Computed values

r²SCAN gives trigonal Ca2SF2 in P-3m1 (+3% shear strain between [0001] and [1-100]) a calculated band gap of 4.00 eV. EAM (force field) predicts that hexagonal Mo2Co3Pt in P-6m2 has a volume of 13.4 Å³/atom. HSE06 predicts that tetragonal CaMg2Zn3 in P4/mmm has a lowest optical phonon at the zone centre (negative if imaginary) of 86.16 cm⁻¹. r2SCAN+D3(BJ)-ATM predicts that body-centered tetragonal ZnO (remark: without LO-TO splitting) has a highest zone-center phonon of 593 cm-1. Experiment gives ZnO (P63mc) a highest zone-centre phonon of 552 cm⁻¹ (the silent B1 mode, at 10 K, by inelastic neutron scattering, on a single crystal). SCAN gives trigonal Hf4S3Se2Te3 in P3m1 a density of states within about 0.4 eV of the Fermi level of 0.338 states/eV per atom. PBEsol predicts that monoclinic PbMg2HgTe4 in P2/m has a formation energy of -0.48 eV/atom. PBEsol gives tetragonal ordered SrI0.5Br1.5 in P-4m2 an elastic constant C13 of 14.31 GPa, an elastic constant C33 of 59.64 GPa, an elastic constant C44 of 1.88 GPa and a Poisson's ratio (Hill average) of 0.387. r²SCAN predicts that monoclinic VIr in C2/m has a density of states within about 0.4 eV of the Fermi level of 1.024 states/eV per atom. PBEsol predicts that HfVZn in P4/nmm has a formation energy of -0.01 eV/atom. SevenNet-0 (machine-learned potential) gives Ag2AlBO4 in I-4 a formation energy of -1.70 eV/atom. PBEsol gives tetragonal CaZnSi in P4/nmm an elastic constant C33 of 103.6 GPa, an elastic constant C44 of 41.90 GPa, a Drude plasma energy (mean over directions) of 2.584 eV, a Drude plasma energy (in the basal plane) of 3.029 eV, a Drude plasma energy (along c) of 1.299 eV and a resistivity times mean free path, ρλ (mean over directions) of 37.84 10⁻¹⁶ Ω m². HSE06 predicts that WRuCoNi in Pmmm (remark: doubtful) has a shear modulus (Hill average) of 112.0 GPa, a Young's modulus (Hill average) of 294.2 GPa, a Poisson's ratio (Hill average) of 0.313, a longitudinal speed of sound in a polycrystal of 5.592 km/s, a transverse speed of sound in a polycrystal of 2.916 km/s and an elastic Debye temperature of 416.5 K.